Simulation summary

Compound  Symmetry  Case  Method  Remark  Result  observed
MoMn2Ga  P4/mmm  -  r²SCAN  doubtful  unit cell dimension a 3.165 angstrom; c 5.819 angstrom; theoretical density 7.851 g/cm³; mean nearest-neighbour (NN) spacing 2.664 angstrom; separation of the closest pair of atoms 2.659 angstrom  -
AlCOY  #186  nitrogen substitutional on carbon (N_{C}), 1 of 8 replaced  r²SCAN  -  unit cell dimension a 3.416 angstrom; c 10.51 angstrom; doped-site bond distance d_avg, averaged over the 3 nearest neighbours 2.119 angstrom; volume change per atom -0.752 %  -
ordered Sc2Si0.5Ge0.5S  #10  -  GGA-PBEsol  -  unit cell dimension a 6.402 angstrom; cell parameter along the b axis 3.697 angstrom; c 6.620 angstrom; theoretical density 3.859 g/cm³; mean nearest-neighbour (NN) spacing 2.635 angstrom; average distance from Si to its 6 nearest neighbors 2.662 angstrom  -
Cs2Hg3Sn2S8  P-1  -  r²SCAN  -  unit cell dimension a 6.866 angstrom; cell parameter along the b axis 8.031 angstrom; c 9.337 angstrom; theoretical density 4.942 g/cm³; mean nearest-neighbour (NN) spacing 2.561 angstrom; average distance from Cs to its 9 nearest neighbors 3.822 angstrom  a = 7.878, b = 9.157, c = 6.803 Å (on the paper's own axes), density = 5.207 g/cm³ (triclinic, calculated from X-ray cell)